{"formula": "ordered PbSe0.5Te0.5", "sg": "P1, #1", "xc": "PBE0", "calculated largest eigenvalue gap in the neighborhood of the Fermi level [eV]": 1.701, "calculated ε(lowest unoccupied) − ε(highest occupied) [eV]": 1.701, "measured": "PbSe0.5Te0.5 (alloy, Fm-3m): band gap 0.3 eV (300 K, optical gap)"}
{"formula": "Ga8TeSe3S4", "case": "2D slab", "xc": "DFT (r2SCAN)", "electron effective mass m* [m₀]": 0.34}
{"formula": "ZnS", "sg": "Cm, #8", "xc": "DFT (PBEsol)", "cell length a [Å]": 6.554, "unit-cell edge length b [Å]": 3.783, "c [Å]": 15.63}
{"formula": "Tl9SbAs2S9", "sg": "P3m1, #156", "xc": "DFT (PBE)", "ΔE_f [eV atom⁻¹]": -0.32}
{"formula": "TiSiO4", "sg": "P-6m2, #187", "case": "neutral oxygen vacancy defect (VO) (next to 2 Si), 36-site supercell, all Δμ = 0 relative to the elemental phases", "xc": "DFT (PBE)", "energy of formation [eV]": 5.11}
{"formula": "Al2CuNi", "sg": "P4/mmm, #123", "case": "(110) facet, t_film = 10.2 Å", "xc": "DFT (PBE)", "remark": "doubtful: it includes the strain energy of another functional's geometry", "γ_surf [J/m2]": 1.23}
{"formula": "diamond cubic Si", "sg": "Fd-3m, #227", "case": "neutral interstitial lithium (Li_{i}), 32-atom simulation cell", "xc": "DFT (PBE)", "maximum host-atom displacement [Å]": 0.084}
{"formula": "bcc Mo", "case": "(001) facet, t_film = 7.8 Å", "xc": "EAM (force field)", "γ_surf [J/m2]": 2.47, "measured": "Mo (bcc, Im-3m): mean surface energy 2.2 J/m²"}
{"formula": "NbP", "sg": "I4_1md, #109", "case": "substitutional arsenic on the phosphorus site (AsP), biaxial ε_∥ = -2% on (001), doping level 1/18", "xc": "DFT (PBEsol)", "remark": "doubtful: it includes the strain energy of another functional's geometry", "substitutional energy [eV]": 0.94}
{"formula": "rutile GeO2", "sg": "P42/mnm", "case": "(001) surface, 5.8 Å film", "xc": "HSE06@PBE", "electron affinity (EA) [eV]": 5.53}
{"formula": "ordered In0.4Ga0.6P", "sg": "R3m, #160", "case": "(11-20) facet, t_film = 5.9 Å", "xc": "PET-OMat-S (machine-learned potential)", "γ_surf [J/m2]": 0.66}
{"formula": "AlMo3", "sg": "Immm, #71", "xc": "WC", "calculated band gap [eV]": 0.00, "measured": "AlMo3 (Pm-3n): band gap 0 eV (a metal, no gap)"}
{"formula": "MoWS3Se", "sg": "P3m1, #156", "case": "substitutional tantalum on the tungsten site (TaW) (site 1 of 2), 1 in every 6 substituted", "xc": "PW91", "calculated ε(lowest unoccupied) − ε(highest occupied) [eV]": 0.000}
{"formula": "AlScO3", "sg": "R3c, #161", "case": "(11-20) facet, t_film = 10.2 Å", "xc": "DFT (PBE)", "electron affinity (EA) [eV]": 2.76}
{"formula": "cinnabar-type CdTe", "sg": "P3_121, #152", "case": "substitutional antimony on the tellurium site (SbTe), 1 in every 12 substituted", "xc": "DFT (PBEsol)", "remark": "doubtful: it includes the strain energy of another functional's geometry", "substitutional energy [eV]": 1.22}
{"formula": "tetragonal HfO2", "xc": "DFT (LDA)", "calculated lowest direct band-gap energy E_dir [eV]": 4.497, "measured": "HfO2 (phase not stated): smallest direct gap 5.9 eV"}
{"formula": "PbSb2O6-type SrSb2O6", "xc": "SevenNet-l3i5 (machine-learned potential)", "V/N [A^3/atom]": 15.0, "measured": "volume 14.35 Å³/atom (294 K, diffraction)"}
{"formula": "SnSiO4", "sg": "Cmmm", "case": "(010) surface, 13.0 Å film", "xc": "PBE0@PBE", "valence band maximum below the vacuum level [eV]": 9.01}
{"formula": "GaInSTe", "case": "2D slab", "xc": "hybrid DFT (HSE06)", "remark": "doubtful", "electron affinity (EA) [eV]": 3.23}
{"formula": "Ni3In2Bi2", "sg": "C2/m", "case": "(110) surface, 7.9 Å film", "xc": "PET-OMat-S (machine-learned potential)", "γ_surf [J/m2]": 0.79}
{"formula": "corundum-type In2O3", "sg": "R-3c, #167", "xc": "SCAN", "remark": "doubtful: it includes the strain energy of another functional's geometry", "ΔE_f [eV atom⁻¹]": -1.85, "measured": "formation enthalpy -925.92 kJ/mol (α, 298 K)"}
{"formula": "In5BN4P2", "sg": "P3m1, #156", "case": "substitutional germanium on the indium site (GeIn) (site 1 of 5), 1 in every 15 substituted", "xc": "DFT (LDA)", "calculated ε(lowest unoccupied) − ε(highest occupied) [eV]": 0.000}
{"formula": "WGeSi", "sg": "I4mm, #107", "case": "(100) facet, t_film = 6.5 Å", "xc": "DFT (PBE)", "near-Fermi-level density of states (DOS, window half-width ≈ 0.2 eV) [states/eV per atom]": 0.733}
{"formula": "SnGe2", "sg": "P-3m1, #164", "case": "(10-11) facet, 10.5 Å layer with hydrogen surface passivation", "xc": "AM05", "electron work function [eV]": 4.02}